[HSE06] stannite-type Cu2ZnSiTe4: calculated energy gap = 1.04 eV [experiment: band gap 1.47 eV (stannite, 300 K, direct)]
[HSE06] ZnGaBiTe in R3m: calculated energy gap = 0.14 eV
[PBE0] CsWO2(AsO4) in Fddd: calculated energy gap = 5.60 eV
[G0W0 with spin-orbit coupling] monoclinic Ca2HgO2Cl2 in C2/m, monoclinic: calculated energy gap = 5.87 eV
[DD-r2SCANH with spin-orbit coupling] tetragonal ordered Cd0.5Zn0.5O in I-42d, tetragonal: calculated energy gap = 1.61 eV
[HSE06] Li4BN2(N3) in C2/m: calculated energy gap = 3.60 eV
[HSE06] hexagonal CuNbS2 in P63mc, hexagonal: calculated energy gap = 0.28 eV
[DD-r2SCANH with spin-orbit coupling] monoclinic Cs2CaSnO4 in P2/c, monoclinic: calculated energy gap = 5.11 eV
[r2SCAN+rVV10] monoclinic Be2B3P7O24 in P2/c, monoclinic: calculated energy gap = 7.32 eV
[r2SCAN] tetragonal lead tellurite: calculated energy gap = 3.19 eV
[HSE06] tetragonal Ca2MnZnSb2F2 in P-4m2, tetragonal: calculated energy gap = 1.25 eV
[r2SCAN+rVV10] orthorhombic Cd3SnP2S2 in Pmc21, orthorhombic: calculated energy gap = 0.74 eV
[DD-r2SCANH with spin-orbit coupling] tetragonal Li2ZnTiO4 in I-4, tetragonal: calculated energy gap = 7.37 eV
[HSE06] rhombohedral ordered Ga0.5Al1.5O3 in R3, rhombohedral: calculated energy gap = 6.84 eV [experiment: Ga0.5Al1.5O3 (alloy, R-3c): band gap 7.88 eV (film, XPS energy-loss onset)]
[HSE06] rhombohedral CdSb2Se4 in R-3m, rhombohedral: calculated energy gap = 0.58 eV
[HSE06] rhombohedral Na3HSe2 in R3c, rhombohedral: calculated energy gap = 2.87 eV
[r2SCAN+rVV10] tetragonal ordered Sr1.5Ca0.5Pt in P-4m2, tetragonal: calculated energy gap = 0.00 eV
[r2SCAN] orthorhombic La4Si3 in Cmcm, orthorhombic: calculated energy gap = 0.00 eV
[r2SCAN] HoTl3In4 in P4/mmm (remark: 4f levels left out): calculated energy gap = 0.00 eV
[HSE06+D3] monoclinic zinc phosphorus triselenide in C2/m, monoclinic: calculated energy gap = 2.30 eV
[DD-r2SCANH with spin-orbit coupling] monoclinic Cs2TlInCl6 in P21/c, monoclinic: calculated energy gap = 4.78 eV
[DD-r2SCANH with spin-orbit coupling] cubic yttrium oxyfluoride in F-43m, cubic: calculated energy gap = 9.07 eV [experiment: YOF (R-3m): band gap 7.2 eV (powder)]
[r2SCAN] NaPb2BrF4 in P4/mmm: calculated energy gap = 3.22 eV
[r2SCAN+rVV10] orthorhombic Zr2SiAsTe2 in Pccm, orthorhombic: calculated energy gap = 0.00 eV
[r2SCAN] cubic HfPd3 in Pm-3m, cubic: calculated energy gap = 0.00 eV
[HSE06] SrZnGaP2 in R-3m: calculated energy gap = 1.00 eV
[DD-r2SCANH with spin-orbit coupling] rhombohedral K3Cu3P2 in R-3m, rhombohedral: calculated energy gap = 2.26 eV
[r2SCAN] cubic holmium arsenide in Fm-3m, cubic (remark: 4f levels left out): calculated energy gap = 0.00 eV
[r2SCAN] 2H-copper indium oxide in P63/mmc, hexagonal: calculated energy gap = 0.67 eV
[r2SCAN] monoclinic SrBi2Al2O7 in C2/m, monoclinic: calculated energy gap = 3.43 eV
[G0W0 with spin-orbit coupling] orthorhombic RaHgTeS in Cmc21, orthorhombic: calculated energy gap = 1.64 eV
[HSE06+D3] rhombohedral SrHfP2 in R-3m, rhombohedral: calculated energy gap = 0.00 eV